Calculated properties

Within DFT (PBE), marcasite-type ruthenium diantimonide (Pnnm) is found to have a lattice parameter a of 6.020 Å, a unit cell dimension b of 6.741 Å, a c lattice constant of 3.224 Å, a mass density of 8.748 g/cm^3, a mean distance to the closest neighbouring atom of 2.649 Å and an average bond length from Ru to its 6 closest atoms of 2.668 Å. Measurements on it find a = 5.951, b = 6.674, c = 3.179 Å (X-ray diffraction, on the paper's own axes) and a density of 9.063 g/cm³ (loellingite, 298 K). A 2D sheet of InSe (indium(II) selenide) (bilayer, parallel stacking, Se above a hollow site) was studied in PBE+D3(BJ), where its lattice parameter a equals 4.032 Å, its mean distance to the closest neighbouring atom equals 2.662 Å, its geometric thickness (center to center of the outermost atoms) equals 13.71 Å and its interlayer separation d (center to center) equals 8.326 Å.